With PBE, we obtain for substitutional As on the S site in zinc sulfide [Cmc21] (under -1% of biaxial strain in the (10-10) plane, 6.25% As) a net magnetic moment of the simulation cell (spin only) of 0.922 μ_B and a maximum spin magnetic moment on a single atom of 0.212 μ_B. Calculations on CrMnSe2 [P-3m1] with PBE (remark: not the ground state; without LO-TO splitting) yield a maximum zone-center phonon frequency (no LO-TO splitting) of 227 cm-1. Calculations on zirconium nitride chloride [R-3m] with LDA yield a mean atomic volume of 16 Å3/atom. Experimentally, it has a volume of 17.29 Å³/atom (diffraction). Calculations on the VNiP (110) surface [F-43m] (9.5 Å film) with PBEsol yield a magnetization M of 0.5 μB per atom. Calculations on the NaCl-type tin selenide (110) surface (4.2 Å film) with LDA yield a CBM depth below vacuum of 4.0 eV. Measurements on SnSe (orthorhombic (GeS-type, Pnma)) find an electron affinity of 4.03 eV ((100) face, photoemission plus optical absorption). With PBE, we obtain for the Ta2VC3 (010) surface [Immm] (8.7 Å film) (remark: doubtful: it includes the strain energy of another functional's geometry) a surface energy σ of 1.3 J/m². With PBEsol, we obtain for GeCSi2O8 [C2] a conduction-band effective mass of 0.73 mₑ. Calculations on AlNi5 [C2/m] with PBE (remark: doubtful) yield a density of states within about 0.4 eV of the Fermi energy of 1.222 states/eV per atom and a spin polarisation in the vicinity of the Fermi level of -19.76 %. With LAK, we obtain for Pd2Pt2Si3Ge [Pm] a calculated energy band gap of 0.0 eV. With PBEsol, we obtain for the (001) surface of Mo2Re [Fmmm] (13.2 Å film) a vacuum work function of 4.8 eV. Calculations on the titanium orthosilicate (010) surface [Cmmm] (12.7 Å film) with PBE yield an IP of 7.6 eV. With r2SCAN, we obtain for substitutional O on the N site in rock-salt titanium nitride [Fm-3m] (25% O) a density of states within about 0.4 eV of the Fermi energy of 0.477 states/eV per atom. With PBE, we obtain for Al4As2PSb [Pm] a formation enthalpy of -0.4 eV per atom. With r2SCAN, we obtain for a sheet of CdTiBr3Cl3 a CBM depth below vacuum of 5.6 eV. Calculations on lithium hexafluorostannate [P-31m] with PBE yield a calculated lowest direct band-gap energy E_dir of 5.110 eV. With PBEsol, we obtain for substitutional Zr on the Nb site (8-fold site) in Nb2W2Mo [Cm] (16.7% Zr) a density of states within about 0.4 eV of the Fermi energy of 0.640 states/eV per atom. With PBE, we obtain for Tl3NSeS2 [Cm] a mixing energy relative to Tl3NSe3 and Tl3NS3 in the R3m structure of -4.253 meV atom⁻¹. With MACE-MPA-0 (machine-learned potential), we obtain for Mg2CdZnO4 [Pm] a B0 of 101 GPa. With r2SCAN, we obtain for Ti3Co [Pm-3m] (remark: doubtful: it includes the strain energy of another functional's geometry) an enthalpy of mixing ΔH_mix with respect to pure Fm-3m titanium and Fm-3m cobalt of 5.601 meV atom⁻¹. Calculations on a neutral Al-on-Ga antisite (site 3 of 5) in Ga5AlAs6 [P3m1] (36-atom cell, from the pure elements) with PET-OMAD-S (machine-learned potential) yield a formation energy of -0.2 eV. With LDA, we obtain for a sheet of Ga4TeSeS2 (remark: doubtful) a CBM depth below vacuum of 4.3 eV. With PBEsol, we obtain for tetragonal lead titanate a lattice parameter a of 3.875 Å. When it is measured, a = 3.897 Å (tetragonal perovskite, ceramic, X-ray diffraction). With SevenNet-l3i5 (machine-learned potential), we obtain for a neutral Hf vacancy (site 1 of 3) in Hf5ZrN6 [P-3m1] (36-atom cell, from the pure elements) a formation energy of 2.2 eV. With PBE, we obtain for the CsGaS2-mC16 (001) surface [C2/c] (8.3 Å film) a CBM depth below vacuum of 2.7 eV. Calculations on the half-Heusler ScAuSn (110) surface [F-43m] (9.1 Å film) with PBEsol yield an average nearest-neighbor distance ⟨dNN⟩ of 2.730 Å, a slab thickness between the outermost nuclei of 7.265 Å and a minimum interatomic distance of 2.653 Å. With GW (G0W0@PBE), we obtain for GaAlAs2 [Pmn21] a calculated energy band gap of 1.8 eV. Calculations on the CsCl-type NiMn (110) surface (8.1 Å film) with PBEsol yield a vacuum work function of 4.7 eV. With r2SCAN, we obtain for substitutional Se on the S site in tin disulfide [I41/amd] (1 in 16) a lattice parameter a of 7.403 Å, a cell parameter along the c axis of 10.46 Å, an average distance from the dopant site to its 3 nearest neighbors of 2.690 Å and a lattice volume change on a per-atom basis of 0.967 %. Calculations on the (001) surface of Ta3Ge2Si4 [C222] (20.0 Å film) with LDA yield a calculated energy band gap of 0.0 eV. With LDA, we obtain for the columbite-type tin dioxide (001) surface (10.6 Å film) a calculated lowest direct band-gap energy E_dir of 0.500 eV. In the lab, SnO2 (Pbcn) shows a band gap of 3.74 eV (film, optical transmission). Calculations on the La2Al2I (11-20) surface [P63/mmc] (8.7 Å film) with revPBE yield a calculated energy band gap of 0.0 eV. Calculations on LaScTaNbO8 [I-4] with MACE-MPA-0 (machine-learned potential) yield a C11 of 202.1 GPa, a C12 of 135.7 GPa, a C13 of 83.18 GPa, a C33 of 164.7 GPa, a C44 of 14.55 GPa and a largest normal-mode wavenumber at the simulation cell's Brillouin-zone center of 774.6 cm-1.